{"compound": "Cd2 K2 O4 Sr1", "space_group": "C2/m", "method": "DFT (r2SCAN)", "average volume per atom [Å³/atom]": 18.7}
{"compound": "B2 C1 Ce1", "space_group": "R-3m", "method": "DFT (r2SCAN)", "average volume per atom [Å³/atom]": 11.9, "experiment": "volume 11.85 Å³/atom (diffraction)"}